First-principles data

SrBi2O6 (space group P-31m) by PET-MAD-S 1.6 (machine-learned potential) → volume 16.0 Å³ per atom; vs lab value: volume 15.77 Å³/atom (diffraction)
MoTa₃ (space group P4/nmm, No. 129) by PBEsol → volume 17.0 Å³ per atom